Calculated properties

With LDA, we obtain for a neutral Li interstitial in Pb2STe in R-3m (28-atom cell) a calculated width of the largest electronic gap close to E_F of 0.453 eV and a calculated energy separation between the highest filled and lowest empty states of 0.000 eV.
Calculations on double perovskite Cs2AgInBr6 in Fm-3m with LDA yield a calculated width of the largest electronic gap close to E_F of 0.417 eV and a calculated energy separation between the highest filled and lowest empty states of 0.000 eV. As measured, it has an optical gap of 2.36 eV (powder, diffuse reflectance).